| Formula | Space group | Case | Functional | Calculated band gap [eV] | experimental value |
|---|---|---|---|---|---|
| L12 Fe3Pt | Pm-3m | (111) surface, 4.3 Å film | DFT-PBE | 0.00 | - |
| MoSi6VW | Fmm2 | (100) slab, 6.8 Å thick | r2SCAN+SOC | 0.00 | - |
| CaN2 | - | (100) film, about 9 Å thick, with Ba for the outermost Ca | PBE+D3 | 0.00 | - |
| Br2Cs2I4Sn | Imm2 | (110) slab, 13.7 Å thick | DFT-PBE | 0.73 | Br2Cs2I4Sn (alloy, Fm-3m): optical gap 1.4 eV (film, UV-vis-NIR absorption edge) |
| HfS2TaTe2 | P2/m | two-dimensional (2D) nanosheet, number of layers: 3 | r2SCAN+D3(BJ) | 0.00 | - |
| Mo3S2SeTe3 | - | two-dimensional (2D) nanosheet | HSE06@PBE | 1.66 | - |
| LiC | Immm | (010) surface, 12.1 Å film | PBEsol+D3 | 2.66 | - |
| CoIr2 | P-3m1 | - | PW91 | 0.00 | - |
| BeCdHgTe3 | P3m1 | (11-20) slab, 8.9 Å thick | HSE06@PBE | 1.87 | - |
| AlGaN3Sc | Imm2 | (010) slab, 8.7 Å thick | RPBE | 1.98 | - |
| La2LuO6Y | P3m1 | (11-20) slab, 5.7 Å thick | DFT-PBE | 2.50 | - |
| CsCl-type CoGa | - | (110) slab, 16.3 Å thick | DFT-PBE | 0.00 | - |
| PtSSi | P213 | - | HSE06@PBE | 1.91 | - |
| Bi3SbSe2Te4 | - | two-dimensional (2D) nanosheet | DFT-PBE | 0.86 | - |
| AgNi | Pm-3m | - | DFT-PBEsol | 0.00 | - |
| alpha-quartz silica | - | (0001) slab, 9.1 Å thick | DFT-PBE | 3.82 | bulk SiO2 (quartz, P3121): band gap 9.0 eV (approximate) |
| In3P2As | P3m1 | - | PW91 | 0.19 | - |
| K4O4Ti | P-1 | - | DFT-PBEsol | 3.28 | - |
| HgNa2O2 | I4/mmm | (110) slab, 7.4 Å thick | DFT-PBE | 1.96 | - |
| Al2BaTe4 | I422 | (100) slab, 4.2 Å thick | PBE+D4 | 2.07 | - |
| GeSi3 | Pmc21 | - | DFT (LDA) | 0.27 | - |
| ordered In0.125Ga0.625Al0.25P | I-4 | - | revPBE+D3(BJ) | 1.68 | - |
| HfZrSeS2O3 | - | sheet | HSEsol | 1.98 | - |
| Ga3In3Se4Te2 | - | two-dimensional (2D) nanosheet | DFT-r2SCAN | 1.84 | - |
| Au4Zn3Cd | R-3m | - | DFT-PBEsol | 0.00 | - |
| AlCNbTi | P-3m1 | (10-10) slab, 5.3 Å thick | DFT-PBEsol | 0.00 | - |
| AuCuSb2 | P-3m1 | (10-10) slab, 7.4 Å thick | DFT-r2SCAN | 0.00 | - |
| ordered RbMgBr1.5I1.5 | P-6m2 | - | BLYP+D3 | 3.25 | - |
| Al10InN12Y | P-1 | - | HSE06@PBE | 4.87 | - |
| HfSe4W | Cm | two-dimensional (2D) nanosheet, 1L | rev-vdW-DF2 | 0.00 | - |
| BiSb3SeTe5 | Cm | (010) surface, 6.4 Å film | HSE06+D3(BJ)-ATM | 0.00 | - |
| TaW | - | thin film exposing the (100) face, ~8 Å thick, outermost Ta replaced by V | DFT-PBE | 0.00 | - |